the study of doping limits (r2SCAN, against HSE06's band edges) gives chalcopyrite P₂SiZn (space group I4̄2d) an n-type dopability limit below the conduction-band minimum (CBM) of -0.05 eV and a p-type dopability limit above the valence band edge of -0.07 eV.
HSE06 with spin-orbit coupling gives Au₃Bi₅Na₂ (space group Ibam) a SOC-induced band gap narrowing (HSE06) of 0.00 eV.
HSE gives AgCuGa₂O₄ (space group P6̄m2) a calculated energy band gap of 1.64 eV.
r²SCAN gives PdPt₆Sc(112) surface (space group P4/mmm) a work function φ of 5.14 eV.
the study of a defect (r2SCAN, against HSE06's band edges, with one trapped carrier's self-interaction removed) predicts that a Li-for-Ga substitution in Al₃GaO₆ (space group P1̄) has a defect formation energy for a midgap Fermi level, minimized over the allowed atomic chemical potentials of 2.01 eV.
HSE06 with spin-orbit coupling where it matters, at 300 K predicts that S₂Sr (space group I4/mcm) has a HSE06 density-of-states hole mass mdh of 0.67 m₀.
r²SCAN gives BiNi₂O₆Pb (space group R3) an elongation of the equilibrium crystal shape of 1, a flatness of the Wulff construction of 1.2, a dominant facet family's share of the equilibrium crystal shape (ECS) area of 41 %, a weighted surface energy of the Wulff shape of 0.81 J/m2, a formation energy of a 5 nm nanoparticle of -1.006 eV atom⁻¹ and a particle sphericity from the Wulff construction of 0.93.
the study of adsorption in HSE06 (starting from r2SCAN's structures) gives Al₄GaSb₅(010) surface (space group Imm2) an energy of adsorption of CO from the Heyd–Scuseria–Ernzerhof (HSE06) functional of -0.53 eV.
r2SCAN, against HSE06's band edges predicts that a B-for-Ge substitution in AsCd₂Ge₂P₃ (space group C2) has a donor level below the CBM of 1.27 eV, an energy separation between the deepest defect level and the nearest band edge of 0.08 eV and a B acceptor level above the valence band maximum of 0.08 eV.
HSE predicts that CdGeO₃ ilmenite has a calculated energy band gap of 3.43 eV.
r²SCAN gives monoclinic Ba₂MgO₇Si₂ a magnetization M of 0.00 μ_B/atom.
r2SCAN+rVV10 predicts that cristobalite-type AsBO₄ (space group I4̄) has an enthalpy of formation of -1.85 eV atom⁻¹.
r2SCAN+rVV10 predicts that Ag₅Cd₃ (space group Cmmm) has an elongation of the equilibrium crystal shape of 1.01, a flatness of the Wulff construction of 1, a weighted surface energy of the Wulff shape of 1.12 J/m2, a formation energy of a 5 nm nanoparticle of 0.093 eV atom⁻¹ and a particle sphericity from the Wulff construction of 0.95.
G₀W₀@r2SCAN (with r2SCAN's spin-orbit coupling added) predicts that double perovskite MgO₆Sr₂W (space group I4/m) has a minimum vertical band gap from one-shot GW with spin-orbit coupling of 5.07 eV and a calculated minimum direct gap minus fundamental gap from G0W0 with spin-orbit coupling of 0.02 eV.
HSE predicts that double perovskite Ca₃O₆Te has a calculated minimum vertical gap between the valence and conduction bands of 5.74 eV and a calculated energy gap including spin-orbit interaction of 5.46 eV.
r²SCAN gives HTe₃Th₂ (space group Ibam) an enthalpy of formation of -1.11 eV atom⁻¹.
B3LYP gives Cu8Sn3AsS12 (space group P1) a mean atomic volume of 21.3 Å³/atom.
r²SCAN predicts that Co₁₅Fe₂La₂ (space group R3̄m) has a mean atomic volume of 13.3 Å³/atom.
r²SCAN predicts that Rh₂V₃ (space group I4/mmm) has a calculated density of 8.82 g/cm³, a signed distance to the hull of all other phases (positive above) of 110 meV atom⁻¹, a cohesive energy Ec of 5.28 eV atom⁻¹ and a N(EF) of 1.11 per eV per atom.
r²SCAN predicts that GaN₂Ti₄(202̄1) surface (space group P6₃/mmc) has a work function φ of 3.89 eV.
the study of doping limits (r2SCAN, against HSE06's band edges) predicts that O₆Sb₂Zn (space group P4₂/mnm) has an n-type dopability limit below the conduction-band minimum (CBM) of -1.44 eV, a p-type dopability limit above the valence band edge of 1.56 eV and a lower of the two doping limits, each measured into the gap from its band edge of -1.44 eV.
HSE predicts that MnAlSi (space group I4/mmm) has a calculated energy band gap of 0.00 eV.
band alignment (HSE06, as a correction to r2SCAN+rVV10) predicts that the (010) surface of BiGaO3 (space group Pcca) (remark: about 1.9 eV more on a face of like energy) has a band-edge overpotential for oxygen evolution χ(O₂) at pH 7 (HSE06) of 0.07 eV.
RPBE predicts that SnTe₅Y₅ (space group C2/m) (compare: mixture) has a volume calculated with the RPBE functional of 33.14 Å³/atom and a ΔEf (RPBE) of -1.304 eV atom⁻¹.
HSE06+D3 gives AgCdInS₃ (space group Cm) a calculated energy band gap of 1.32 eV.
r²SCAN gives AlLi₂Pd (space group F4̄3m) a mean atomic volume of 13.9 Å³/atom. Measurements on it find a volume of 13.72 Å³/atom (diffraction).
r²SCAN gives Al₁₈C₂₉SZr₁₈ (space group P31m) (treated as non-magnetic) a mean atomic volume of 12.3 Å³/atom.
the study of adsorption in HSE06 (starting from r2SCAN's structures) predicts that Nb₅Pd(010) surface (space group Cmmm) has a HSE06-calculated hydrogen adsorption energy ΔE_H of -1.097 eV.
r²SCAN gives Sc3InS6 (space group C2/c) an enthalpy of formation of -1.80 eV atom⁻¹.
r2SCAN+rVV10 predicts that CdCl₁₆K₈Pb₃ (space group C2/m) has a mean atomic volume of 29.8 Å³/atom.
r²SCAN predicts that Cu₆Th₅ (space group Cmmm) has a magnetization M of 0.00 μ_B/atom.
r2SCAN+rVV10 gives O₆Sr₃Ta (space group P2₁/c) (remark: the magnetic order is undecided) a largest local moment of 0.23 Bohr magnetons, a magnetization of 0.08 T and a FM stabilisation energy against the most favourable competing order of 2 meV per magnetic atom.